Simulation summary

| compound | space group | system | functional | remark | result | experiment |
|---|---|---|---|---|---|---|
| LaIr2 | Fd-3m | - | r2SCAN | - | volume 19.0 Å3/atom | volume = 18.92 Å³/atom (diffraction) |
| ordered Cs1.5Na0.5S | No. 72 | - | r2SCAN's bands fitted to HSE06's (with spin-orbit coupling) | - | E_CBM − E_VBM of the bands used (HSE06+SOC) 3.07 eV | - |
| Cu2ZnSiS4 (copper zinc silicon sulfide) | No. 31 | gap: HSE06, wavelength: 1550, thickness: 500 | r2SCAN+rVV10 with independent particles and HSE06's gap, where absorption reaches 1 per μm | - | photon energy at which the absorption coefficient reaches 1 μm⁻¹ 2.99 eV | - |
| ScVSi | No. 129 | - | r2SCAN | the magnetic order is undecided | total magnetic moment per atom 0.20 μB/atom | - |
| Pd7B3 | P63mc | - | r2SCAN | - | total magnetic moment per atom 0.00 μB/atom | - |
| Hf2NbTe2 | No. 139 | - | the Boltzmann equation for a metal (r2SCAN, scaled by Ziman's formula, with PBEsol's spin-orbit correction) | - | phonon contribution to the resistivity at 77 K from Ziman's formula with the r2SCAN functional and any spin-orbit coupling (SOC) correction 7.27 micro-ohm cm | - |
| LuFe2Si2 | No. 139 | - | r2SCAN | - | shear modulus G 69 GPa; modulus of elasticity in tension 177 GPa | - |
| BaGe2P2 | P42mc | - | r2SCAN | - | shear modulus G 35 GPa; modulus of elasticity in tension 86 GPa | - |
| BaSiN2 | No. 64 | - | r2SCAN | - | ρ_calc 5.27 g cm⁻³; energy above the convex hull of competing phases -133 meV atom⁻¹; E_coh 5.44 eV atom⁻¹ | - |
| Ta2Se9 | No. 2 | - | r2SCAN+rVV10 | - | phonon thermal conductivity κph in the direction where it is highest, from the Boltzmann equation with r2SCAN at room temperature 3.60 W m-1 K-1 | - |
| Ca2TaMoO6 | P21/m | - | r2SCAN | - | ρ_calc 6.19 g cm⁻³; energy above the convex hull of competing phases 47 meV atom⁻¹; E_coh 6.43 eV atom⁻¹ | - |
| CaZr(AsO4)2 | No. 119 | - | r2SCAN | - | total magnetic moment per atom 0.00 μB/atom | - |
| CaZr2Pd9 | P4/mmm | - | r2SCAN with the coupling to phonons | - | r2SCAN electronic specific heat coefficient γ, including any spin-orbit correction 8.34 mJ/(mol K²) | - |
| Pb2Ga2S5 | Pna21 | - | r2SCAN | - | formation energy per atom -0.78 eV atom⁻¹ | - |
| BiGaSe3 | No. 11 | (1 0 1) surface | r2SCAN | - | γ_surf 0.07 J m-2 | - |
| HfNbO4 | No. 109 | - | Boltzmann equation in the hybrid HSE06 | - | relative weight of the Wigner coherence term in κ_lat at room temperature (BTE with the HSE06 hybrid functional) 5.12 %; mode-averaged relative phonon linewidth ⟨Γ/ω⟩ (HSE06 + BTE, 300 K) 1.94 % | - |
| SrNb2O6 | Pnma | (201) surface | r2SCAN | - | E_vac − E_VBM 6.08 eV | - |
| Y9Al5S21 | No. 146 | - | r2SCAN | - | static dielectric constant 15.5 | - |
| BaInAs | No. 129 | - | r2SCAN+rVV10 | - | volume 34.5 Å3/atom | - |
| Nb2S | No. 12 | - | r2SCAN | - | computed bandgap energy 0.00 eV | - |
| IrSbTe | No. 198 | (2 0 1) surface | r2SCAN | - | γ_surf 1.30 J m-2 | - |
| InZr4Te8 | No. 164 | - | r2SCAN | - | bulk modulus B0 18 GPa | - |
| ordered Ba0.5Ca0.5TiO3 | No. 107 | - | HSE06 | - | computed bandgap energy 3.67 eV | - |
| Sc3Al5O12 | No. 230 | - | HSE06+D3 | - | electronic part of the relative permittivity (εel) 3.51; frequency of the softest optical mode at the Brillouin-zone center 139 cm^-1; top of the phonon spectrum at Γ with the LO–TO correction applied 951 cm^-1 | - |
| ZnTi6N4 | No. 194 | - | r2SCAN | - | computed bandgap energy 0.00 eV | - |
| WRu3 | P63/mmc | (10-10) surface | r2SCAN | - | WF 4.76 eV | - |
| Ag2CdSiTeS3 | Cm | (110) surface | r2SCAN+rVV10 | - | γ_surf 0.50 J m-2 | - |
| Ti4O3N | No. 221 | - | r2SCAN | - | energy width ΔE of the transparent range above the lowest plasmon resonance 0.72 eV; hyperbolic bandwidth 0.00 eV; C* (CIE L*C*h) 4; perceptual lightness L* 92.7; CIE a* -2; yellowness (b*) 3 | - |
| PbSc2Te4 | No. 12 | - | Boltzmann equation in r2SCAN+rVV10 | - | proportion of κL due to wave-like phonon tunnelling at room temperature (Boltzmann equation, r2SCAN) 7.42 %; r2SCAN Boltzmann-transport lattice thermal conductivity anisotropy (highest/lowest direction) at room temperature 1.67; lattice contribution to the thermal conductivity along the least conducting axis at room temperature, calculated by solving the BTE with the r²SCAN functional 1.00 W m-1 K-1; average phonon broadening relative to mode frequency at room temperature from the BTE with the r2SCAN functional 2.88 %; isotropic average of the lattice thermal conductivity tensor at room temperature (Boltzmann transport, r2SCAN meta-GGA) 1.29 W m-1 K-1 | - |
| ScSbSe3 | Pnma | - | HSE06+D3 | - | total magnetic moment per atom 0.00 μB/atom | - |
| LiEr6S8 | Fm-3m | - | PBEsol | - | phonon contribution to the resistivity at room temperature along the best-conducting axis 19.96 micro-ohm cm; maximum-to-minimum directional resistivity ratio 1.00; ρph(77 K) from Ziman's resistivity formula 3.14 micro-ohm cm; relative temperature coefficient of the electron-phonon resistivity, d(ln ρ)/dT, at room temperature 0.368 % per K; Drude scattering time τ at room temperature 12.9 fs; plasma frequency (PBEsol) 4.36 eV | - |
| CrTa3S6 | P6322 | - | r2SCAN+rVV10 | - | largest atomic magnetic moment 2.82 μ_B; volume magnetization μ0M 0.20 T; magnitude of the spin polarization at the Fermi level 88 %; energy of the lowest non-ferromagnetic order relative to the ferromagnetic state 21 meV per magnetic atom | saturation moment per atom = 0.273 μB (2 K, M(H) magnetometry) |